Rh5AgP in P4/mmm, on the lattice of Pd5AgP by revTPSS -> density of states N(E) averaged over approximately E<sub>F</sub> ± 0.2 eV 1.156 states/eV per atom
Cs<sub>2</sub>Li<sub>2</sub>NiPdSe<sub>4</sub> in Pmm2 by DFT-PBEsol -> E<sub>f</sub> -0.72 eV/atom
B2 IrAl in Pm-3m, +1% strain applied along the [110] axis by MS1 -> E<sub>strain</sub> 1.504 meV/atom, uniaxial stress σ (positive in tension) 3.518 GPa
C<sub>5</sub>H<sub>10</sub>N<sub>2</sub>Se<sub>2</sub> in C2/c by r²SCAN+D3(BJ) -> mean atomic volume 9.7 Å³/atom
PtAgCuAl in Pmmm, applied [010]–[100] shear of +2.25% by DFT-r2SCAN -> ⟨d<sub>NN</sub>⟩ 2.610 Å, minimum distance from Al to its nearest neighbors 2.610 Å, first-shell Al bond distance (max.) 2.836 Å
MoPO5 in C2/c by N12 -> net magnetic moment μ 0.14 μB/atom
SrPdIn in P-62m by DFT (LDA) (remark: doubtful) -> density of states N(E) averaged over approximately E<sub>F</sub> ± 0.2 eV 0.536 states/eV per atom
Cd8S6TeSe in Pm, on the lattice of Hg8S6TeSe by DFT-HSE06 -> calculated energy gap 1.80 eV
Sc4GaN5 in I-4m2 by DFT-PBEsol -> directional harmonic mean hole mass ⟨1/m<sub>h</sub>*⟩⁻¹ 1.404 mₑ, Hill shear modulus 47.63 GPa, VRH Young's modulus 129.5 GPa, C11 246.8 GPa, C12 77.83 GPa
Zr4Ni5Pt3Sn4 in P-43m by DFT-HSE06 -> density of states N(E) averaged over approximately E<sub>F</sub> ± 0.4 eV 0.353 states/eV per atom
Ni<sub>7</sub>Sn in P-6m2, in the unit cell of Ni<sub>7</sub>Ge by DFT (LDA) -> net magnetic moment μ 0.18 μB/atom
C<sub>8</sub>H<sub>18</sub>N<sub>2</sub>Te<sub>4</sub> in C2/m by r²SCAN+D3(BJ) -> a-axis length 15.97 Å, c-axis lattice parameter 7.414 Å, calculated density 2.451 g cm⁻³, ⟨d<sub>NN</sub>⟩ 1.229 Å, conventional-cell β 93.41 °, minimum distance from C to its nearest neighbors 1.089 Å
Hf<sub>3</sub>NbCN<sub>2</sub> in Imm2 by DFT-r2SCAN -> E<sub>f</sub> -1.33 eV/atom
Ca<sub>4</sub>N<sub>2</sub>ClI in R-3m by DFT-HSE06 -> a-axis length 3.733 Å, c-axis lattice parameter 41.72 Å, calculated density 3.471 g cm⁻³, ⟨d<sub>NN</sub>⟩ 2.635 Å
TiTa2Mo in P4/mmm by RPA@r²SCAN -> energy relative to the Immm phase 12.05 meV/atom
C<sub>2</sub>N<sub>4</sub>O<sub>4</sub>S<sub>3</sub> in C2/c, under an applied pressure of 3 GPa by r²SCAN+D3(BJ) -> a-axis length 12.93 Å, b-axis length 8.110 Å, c-axis lattice parameter 7.901 Å, calculated density 2.369 g cm⁻³, ⟨d<sub>NN</sub>⟩ 1.377 Å, minimum distance from S to its nearest neighbors 1.557 Å; vs measured: C2N4O4S3 (C2/c): b = 8.436 Å (single crystal, 293 K, single-crystal X-ray diffraction, on the paper's own axes)